## AlGa3As2P2 (space group #35)
GFN1-xTB (tight binding) results
cell volume per atom: 22.7 A^3/atom

## Zn2SSe (space group #8)
GGA-PBEsol results
cell volume per atom: 20.7 A^3/atom

## CoCO3 (space group R-3c)
PET-OMat-S (machine-learned potential) results
remark: not the ground state
cell volume per atom: 9.7 A^3/atom
observed: volume 9.39 Å³/atom (diffraction)

## rock salt AlAs (space group #225)
GGA-PBE results
cell volume per atom: 18.6 A^3/atom
observed: AlAs (F-43m): volume 22.67 Å³/atom (diffraction)